We ran PBEsol on C2TaW in P-6m2, #187 and found that its volume is 11 A^3/atom. We ran HSE06 on ordered CdAs1.75P0.25 in P1, #1 and found that its mean separation ⟨d⟩ between arsenic and its 2 closest neighbors is 2.402 Å. When the (110) surface of ZrNH in F-43m (3.5 Å film) is calculated with HISS, the calculated Eg^dir is 4.331 eV. When stannite CuZn2InS4 in I-42m is calculated with r2SCAN+D3(BJ)-ATM+SOC, the calculated bandgap energy is 1.2 eV. When Ge2Ni2Np (100) in I4/mmm, #139 (4.0 Å film) is calculated with PBEsol (remark: not the ground state), the vacuum work function is 4.3 eV. When an aluminum-for-tin substitution in Ag2SnTe4Zn in I-42m, #121 (1 in 4) is calculated with PBEsol+D3(BJ), the calculated energy gap between occupied and unoccupied states is 0.000 eV. We ran r²SCAN on a neutral magnesium antisite on the zirconium site (site 2 of 2) in C2InMgZr4 in P-6m2, #187 (32-atom cell, from the pure elements) and found that its formation enthalpy is 1.7 eV. We ran HSE06 on Al7GeTi8 in Fmmm, #69 (middle pair) and found that its electronic DOS in a window of about ±0.4 eV centered on the Fermi energy is 0.534 states/eV per atom. We ran HSE12+SOC on a sheet of NbSeTi in P4/nmm, #129 (1 layer) and found that its calculated bandgap energy is 0.0 eV. When FeMn in P-6m2, #187 is calculated with r²SCAN, the volume is 10 A^3/atom. We ran r²SCAN on cubic double perovskite strontium chromium rhenium oxide (remark: doubtful) and found that its calculated bandgap energy is 0.0 eV. Experimentally, Sr2CrReO6 (Fm-3m) has a band gap of 0.21 eV (film, optical absorption and electrical transport). When BaScZn2 (110) in P4/mmm, #123 (10.0 Å film) is calculated with optB88-vdW, the electronic DOS in a window of about ±0.2 eV centered on the Fermi energy is 0.861 states/eV per atom. We ran PBEsol on a copper-for-chromium substitution in Cr4HfW in F-43m, #216 (1 in 16) and found that its substitutional energy is 0.6 eV. We ran r²SCAN on the (11-20) surface of AlSnO3 in P-31m (7.5 Å film) (remark: doubtful: a missing or small moment may come from starting with too little spin, or none) and found that its calculated bandgap energy is 0.0 eV. When KNaCdPbS4 in C2 is calculated with TPSSh, the median of the optical transition energies is 6.024 eV. When the (10-10) surface of Nb in P63/mmc (9.4 Å film) is calculated with r2SCAN+rVV10, the calculated bandgap energy is 0.0 eV. In experiments on bulk Nb (Im-3m), the band gap is 0 eV (a metal, no gap).